DFT-HSE06 gives Cd<sub>4</sub>Si<sub>3</sub>GeP<sub>4</sub>As<sub>4</sub> (space group P1, #1) an average distance from Ge to its 4 nearest neighbors of 2.380 Å. r2SCAN+SOC predicts that Ag8SbP2 (space group C2/m) (remark: doubtful: it includes the strain energy of another functional's geometry) has a ΔH<sub>f</sub> of 0.12 eV/atom. DFT-HSE06 gives In<sub>3</sub>P<sub>2</sub>As(010) (space group Cc, #9) (18.9 Å film) a theoretical lowest direct bandgap of 1.430 eV. r2SCAN+D3(BJ) gives Mo<sub>3</sub>S<sub>2</sub>Se<sub>4</sub> (space group Cm, #8) (remark: doubtful) a conduction-band effective mass of 0.64 m₀. DFT-PBEsol predicts that a neutral Co vacancy in HCoO2 (space group R-3m) (64-atom cell) (remark: doubtful: the moment doesn't fit the electron count, so bands are partly filled on this k-mesh) has a M<sub>tot</sub> per cell of 1.556 μ_B and a maximum site-projected spin moment of 0.214 μ_B. DFT-r2SCAN predicts that Au<sub>2</sub>Ag<sub>7</sub>Ga<sub>2</sub>(110) (space group C2/m, #12) (9.3 Å film) (remark: doubtful: it includes the strain energy of another functional's geometry) has a surface formation energy of 0.86 J/m². vdW-DF-cx gives ScAgSe<sub>2</sub>(001) (space group P2<sub>1</sub>2<sub>1</sub>2<sub>1</sub>, #19) (6.5 Å film) an E<sub>vac</sub> − E<sub>VBM</sub> of 6.13 eV. rev-vdW-DF2 gives Ti<sub>3</sub>W<sub>2</sub>Zn (space group P4/mmm, #123) a mean density of states in a window of roughly ±0.2 eV centred on E<sub>F</sub> of 1.205 states/eV per atom. LAK gives Sn substituting for V in TaVO5 (space group P4/nmm) (1 in 4) a M<sub>tot</sub> per cell of 0.981 μ_B and a maximum site-projected spin moment of 0.085 μ_B. DFT-PBEsol gives PdAu<sub>3</sub>In<sub>2</sub>(100) (space group C2/m, #12) (11.9 Å film) a workfunction of 4.48 eV. DFT-HSE06 gives CsAuSe<sub>3</sub>(001) (space group C2/c, #15) (3.5 Å film) a surface formation energy of 0.08 J/m². DFT-r2SCAN gives Ta substituting for Y in YVO4 (space group I41/amd) (1 in 6) (remark: doubtful: it includes the strain energy of another functional's geometry) a substitution energy of 5.07 eV. HISS+SOC predicts that the (110) surface of CaMgAu2 (space group P4/mmm) (7.2 Å film) (remark: doubtful: it includes the strain energy of another functional's geometry) has a surface formation energy of 0.71 J/m². PET-OMAD-S (machine-learned potential) predicts that the (110) surface of Zr4TiIn5 (space group P4/mmm) (4.4 Å film) has a surface formation energy of 1.34 J/m². DFT-PBEsol predicts that K<sub>2</sub>NaIrH<sub>6</sub> (space group Fm-3m, #225) has a Poisson's ratio (Voigt–Reuss–Hill average) of 0.233, a longitudinal sound speed in the polycrystalline material of 3.908 km/s, a polycrystalline shear wave velocity of 2.305 km/s and a Debye temperature from elastic constants of 325.5 K. DFT (LDA) gives the neutral point defect Al<sub>Cd</sub> in sodalite-type Cd<sub>4</sub>Al<sub>6</sub>O<sub>12</sub>S (46-atom cell, from the pure elements) (remark: doubtful: it includes the strain energy of another functional's geometry) a ΔE<sub>f</sub> of -1.68 eV. DFT-PBEsol predicts that Sc<sub>4</sub>FeGa<sub>3</sub>(110) (space group P4/mmm, #123) (6.8 Å film) has a surface formation energy of 1.57 J/m². r2SCAN-L gives Ti<sub>3</sub>Pd<sub>2</sub>PtGe<sub>2</sub>Si (space group Amm2, #38) a volume per atom of 15.4 Å^3/atom. DFT-HSE06 predicts that K<sub>3</sub>LaF<sub>6</sub>(010) (space group C2/m, #12) (6.7 Å film) has a CBM depth below vacuum of 1.36 eV. DFT-PBEsol predicts that the neutral point defect V<sub>Zn</sub> (site 3 of 3) in Zn<sub>6</sub>S<sub>2</sub>Se<sub>3</sub>Te (space group P-4m2, #115) (24-atom cell, from the pure elements) has a ΔE<sub>f</sub> of 3.47 eV. DFT-r2SCAN predicts that the (100) surface of BaGa3Al (space group I4mm) (11.4 Å film) has an average distance from each atom to its closest neighbor of 2.819 Å, a z<sub>max</sub> − z<sub>min</sub> of the slab's atomic positions of 9.385 Å and a shortest interatomic contact of 2.622 Å. HISS+SOC predicts that LiLuTe<sub>2</sub>(11-20) (space group R-3m, #166) (10.5 Å film) has a CBM depth below vacuum of 3.36 eV. vdW-DF-cx gives Sn<sub>2</sub>Se<sub>3</sub>(0001) (space group R-3c, #167) (9.7 Å film) a mean density of states in a window of roughly ±0.2 eV centred on E<sub>F</sub> of 0.668 states/eV per atom. DFT-PBEsol gives TiVSi<sub>4</sub>(001) (space group C2/m, #12) (7.1 Å film) a workfunction of 4.42 eV. DFT-r2SCAN predicts that Zr substituting for Ag in L12 Pt3Ag (space group Pm-3m) (1 in 8) has a unit-cell parameter a of 3.976 Å, a mean distance between the dopant and its 12 nearest neighbours of 2.805 Å and a lattice volume change on a per-atom basis of 0.660 %. v2-sregTM predicts that Nb substituting for Ti in MgTiPd (space group P4/nmm) (1 in 8) has a mean density of states in a window of roughly ±0.4 eV centred on E<sub>F</sub> of 0.566 states/eV per atom. rVV10 gives a 2D slab of H<sub>3</sub>CdSI<sub>3</sub> (space group P1, #1) (4 layers) (remark: doubtful) a CBM depth below vacuum of 3.54 eV. DFT-HSE06 gives the neutral point defect V<sub>Se</sub> (5-fold site) in Sc<sub>6</sub>ZrSe<sub>8</sub> (space group I4/mmm, #139) (30-atom cell) a mean density of states in a window of roughly ±0.4 eV centred on E<sub>F</sub> of 0.385 states/eV per atom. DFT-PBEsol gives the neutral point defect C<sub>i</sub> in CsRbPtC<sub>2</sub> (space group P3m1, #156) (30-atom cell) (remark: doubtful) a theoretical widest DOS gap near the Fermi level E<sub>F</sub> of 0.644 eV and a theoretical HOMO-LUMO gap of 0.644 eV. DFT-PBEsol gives the point defect Zr<sub>V</sub> in VCo<sub>3</sub> (space group Pm-3m, #221) (1 in 8) a substitution energy of 0.41 eV. DFT-r2SCAN gives Fe4Pt4Ni (space group I4/mmm) a ΔH<sub>f</sub> of -0.23 eV/atom. In the lab, SiO2 (P41212) shows a volume of 14.11 Å³/atom (10 K, diffraction). non-SCC DFTB (tight binding) predicts that low cristobalite (SiO<sub>2</sub>) has a volume per atom of 13.5 Å^3/atom.